First-principles data

rhombohedral K2Ca(TeO3)2 (R-3m) was studied in r2SCAN meta-GGA (remark: without LO-TO splitting), where its ω_max(Γ) equals 774 cm-1.
monoclinic Nd2Ti2O7 (P2_1/c) was studied in r2SCAN meta-GGA (remark: without LO-TO splitting), where its ω_max(Γ) equals 803 cm-1.
Experimentally, In2S3 (beta, I41/amd) has a highest zone-centre phonon of 368 cm⁻¹ (300 K, Raman). orthorhombic In2S3 (Fddd) was studied in r2SCAN+rVV10 (remark: without LO-TO splitting), where its ω_max(Γ) equals 312 cm-1.
When TeO2 (P43212) is measured, the highest zone-centre phonon is 786 cm⁻¹ (single crystal, 85 K, Raman scattering). Within r2SCAN+rVV10, TeO2 (Pmc21) (remark: without LO-TO splitting) is found to have an ω_max(Γ) of 790 cm-1.
Within r2SCAN meta-GGA, Ba8CaTe3O18 (P21/c) (remark: without LO-TO splitting) is found to have an ω_max(Γ) of 722 cm-1.
Tl3NbTe4 (I-43m) was studied in r2SCAN+rVV10 (remark: without LO-TO splitting), where its ω_max(Γ) equals 261 cm-1.
PbHfO3 (R3m) was studied in r2SCAN meta-GGA (remark: without LO-TO splitting), where its ω_max(Γ) equals 579 cm-1.
monoclinic CsSbS2 (C2/c) was studied in r2SCAN meta-GGA (remark: without LO-TO splitting), where its ω_max(Γ) equals 345 cm-1.
MgBe2As2 (P-3m1) was studied in r2SCAN meta-GGA (remark: without LO-TO splitting), where its ω_max(Γ) equals 486 cm-1.
KNaB10C2 (I4/m) was studied in r2SCAN meta-GGA (remark: without LO-TO splitting), where its ω_max(Γ) equals 1296 cm-1.
KYS2 (R-3m) was studied in r2SCAN+rVV10 (remark: without LO-TO splitting), where its ω_max(Γ) equals 277 cm-1.
antiperovskite Mg3AsN (Pm-3m) was studied in r2SCAN+rVV10 (remark: without LO-TO splitting), where its ω_max(Γ) equals 567 cm-1.
Within r2SCAN+rVV10, K2UGeO6 (P42/m) (remark: without LO-TO splitting) is found to have an ω_max(Γ) of 845 cm-1.
Within r2SCAN meta-GGA, rhombohedral Sr4SnW2O12 (R-3) (remark: without LO-TO splitting) is found to have an ω_max(Γ) of 873 cm-1.
rhombohedral Na2Sr(CO3)2 (R-3) was studied in r2SCAN meta-GGA (remark: without LO-TO splitting), where its ω_max(Γ) equals 1417 cm-1.
Within r2SCAN meta-GGA, rhombohedral Li5Nb5W3O24 (R3) (remark: without LO-TO splitting) is found to have an ω_max(Γ) of 964 cm-1.
Within r2SCAN meta-GGA, KLiCa2(PO4)2 (P-3) (remark: without LO-TO splitting) is found to have an ω_max(Γ) of 1143 cm-1.
Within r2SCAN+rVV10, monoclinic TaOCl2 (C2/m) (remark: without LO-TO splitting) is found to have an ω_max(Γ) of 461 cm-1.
monoclinic AgScS2 (C2) was studied in r2SCAN meta-GGA (remark: without LO-TO splitting), where its ω_max(Γ) equals 320 cm-1.
Within r2SCAN+rVV10, tetragonal Rb2SeI2Br4 (I4/m) (remark: without LO-TO splitting) is found to have an ω_max(Γ) of 208 cm-1.
Within r2SCAN+rVV10, monoclinic RbIBr2 (P2_1/m) (remark: without LO-TO splitting) is found to have an ω_max(Γ) of 202 cm-1.
Within r2SCAN+rVV10, Tl3SbTe3 (R3m) (remark: without LO-TO splitting) is found to have an ω_max(Γ) of 164 cm-1.
monoclinic CaPbO2 (C2/c) was studied in r2SCAN meta-GGA (remark: without LO-TO splitting), where its ω_max(Γ) equals 384 cm-1.
orthorhombic SnBrF (Cmcm) was studied in r2SCAN+rVV10 (remark: without LO-TO splitting), where its ω_max(Γ) equals 306 cm-1.
Within r2SCAN meta-GGA, LaSeF (P63/mmc) (remark: without LO-TO splitting) is found to have an ω_max(Γ) of 300 cm-1.
cubic NaAsF6 (Fm-3m) was studied in r2SCAN meta-GGA (remark: without LO-TO splitting), where its ω_max(Γ) equals 694 cm-1.
Within r2SCAN meta-GGA, rhombohedral BaTiF6 (R-3m) (remark: without LO-TO splitting) is found to have an ω_max(Γ) of 618 cm-1.
Within r2SCAN meta-GGA, trigonal Sr2OF2 (P3m1) (remark: without LO-TO splitting) is found to have an ω_max(Γ) of 333 cm-1.
Within r2SCAN meta-GGA, LuCuS2 (P3m1) (remark: without LO-TO splitting) is found to have an ω_max(Γ) of 347 cm-1.
trigonal SrTh2N2F4 (P-3m1) was studied in r2SCAN meta-GGA (remark: without LO-TO splitting), where its ω_max(Γ) equals 604 cm-1.
monoclinic Pb(N3)Cl (P2_1/m) was studied in r2SCAN+rVV10 (remark: without LO-TO splitting), where its ω_max(Γ) equals 2097 cm-1.
Rb2MgCl4 (I4/mmm) was studied in r2SCAN+rVV10 (remark: without LO-TO splitting), where its ω_max(Γ) equals 299 cm-1.